germanium(IV) nitride in I-43d was studied in DFT (PBEsol), where its average volume per atom equals 11.3 Å^3/atom.

Ca2Ti2MnO8 in C2/m (-1% (001) biaxial strain) was studied in PET-OMat-S (machine-learned potential), where its average volume per atom equals 12.3 Å^3/atom.

YInGa2O6 in R3 was studied in DFT (PBEsol), where its average volume per atom equals 11.7 Å^3/atom.

carbon in Fd-3m was studied in WC, where its average volume per atom equals 5.8 Å^3/atom. Experiment gives it a volume of 5.67 Å³/atom (313 K, diffraction).

Within DFT (PBEsol), Ge5Sn in R32 is found to have an average volume per atom of 19.7 Å^3/atom.

Within DFT (PBEsol), hcp ruthenium metal in P63/mmc (at 6 GPa) is found to have an average volume per atom of 13.1 Å^3/atom. As measured, Ru (P63/mmc) at ambient pressure has a volume of 13.55 Å³/atom (diffraction).

Within WC, zinc-blende SiGe in F-43m is found to have an average volume per atom of 21.4 Å^3/atom.

Within CHGNet 0.3.0 (machine-learned potential), manganese niobate in P42/mnm (+0.8% axial strain in the [110] direction) is found to have an average volume per atom of 12.4 Å^3/atom. As measured, unstrained MnNb2O6 (Pbcn) has a volume of 11.73 Å³/atom (diffraction).

MgCd4Zn3O8 in Pm (+2.4% axial strain in the [001] direction) was studied in SevenNet-0 (machine-learned potential), where its average volume per atom equals 14.6 Å^3/atom.

Within DFT (r2SCAN), LiPd2Sn in Fm-3m is found to have an average volume per atom of 15.6 Å^3/atom. As measured, it has a volume of 15.36 Å³/atom (diffraction).

GaBNP in P3m1 was studied in rev-vdW-DF2, where its average volume per atom equals 13.0 Å^3/atom.

Within rigid-ion Morse (force field), magnesium chromite in I41/amd (remark: doubtful) is found to have an average volume per atom of 10.6 Å^3/atom. In the lab, MgCr2O4 (I41/amd) shows a volume of 10.31 Å³/atom (diffraction).

L12 scandium trialuminide was studied in r2SCAN+SOC, where its average volume per atom equals 17.1 Å^3/atom.

HfZr2NbO8 in P-4m2 (+3% biaxial strain in the (110) plane) was studied in PET-OMat-S (machine-learned potential), where its average volume per atom equals 11.8 Å^3/atom.

Within SevenNet-0+D3(BJ) (machine-learned potential), beta-silicon nitride is found to have an average volume per atom of 10.5 Å^3/atom. When Si3N4 (P63/m) is measured, the volume is 10.42 Å³/atom (diffraction).

Within DFT (LDA), BaTaO3 in Pm-3m (+1% (111) biaxial strain) is found to have an average volume per atom of 13.4 Å^3/atom.

NdLaCo10 in Pmmm (-0.5% biaxial strain in the (100) plane) was studied in MACE-MPA-0 (machine-learned potential), where its average volume per atom equals 14.4 Å^3/atom.

Within PET-OMat-S (machine-learned potential), niobium iron antimonide half-Heusler (+3% axial strain in the [001] direction) is found to have an average volume per atom of 18.0 Å^3/atom.

yttrium metaborate in Ibam was studied in r2SCAN+SOC, where its average volume per atom equals 9.8 Å^3/atom.

B32 LiCd was studied in PET-OMat-S (machine-learned potential), where its average volume per atom equals 19.2 Å^3/atom.

CoF2 in P42/mnm was studied in DFT (PBE), where its average volume per atom equals 12.0 Å^3/atom. Experiment gives it a volume of 11.68 Å³/atom (diffraction).

Within DFT (PBE), Zn2HfGeO6 in R3 is found to have an average volume per atom of 11.0 Å^3/atom.

SiSn in P3m1 was studied in GFN1-xTB (tight binding), where its average volume per atom equals 27.4 Å^3/atom.

Within DFT (PBE), CsCl-type RbBr in Pm-3m is found to have an average volume per atom of 36.9 Å^3/atom. Experimentally, RbBr (Fm-3m) has a volume of 40.65 Å³/atom (diffraction).

Na in Im-3m was studied in revPBE, where its average volume per atom equals 38.3 Å^3/atom. As measured, it has a volume of 39.49 Å³/atom (293 K, diffraction).

CuPt-ordered GaAlAs2 (-4.5% axial strain in the [0001] direction) was studied in DFT (PBE), where its average volume per atom equals 23.0 Å^3/atom.

Within DFT (r2SCAN), Cs2Tl2Br3Cl3 in Fmm2 (-1.6% axial strain in the [010] direction) is found to have an average volume per atom of 37.0 Å^3/atom.

Within DFT (PBE), δ-hafnium mononitride is found to have an average volume per atom of 11.8 Å^3/atom. Experimentally, HfN (Fm-3m) has a volume of 11.53 Å³/atom (diffraction).

Sn3Ge5 in Pm (at 1 GPa) was studied in DFT (PBEsol), where its average volume per atom equals 26.7 Å^3/atom.

TaNb4VN6 in P4/mmm (at 10 GPa) was studied in DFT (PBEsol), where its average volume per atom equals 9.9 Å^3/atom.

Within DFT (PBE), cadmium aluminate in Pnma is found to have an average volume per atom of 10.9 Å^3/atom.

Within PET-OMAD-S (machine-learned potential), Ge3Si in P-4m2 is found to have an average volume per atom of 22.0 Å^3/atom.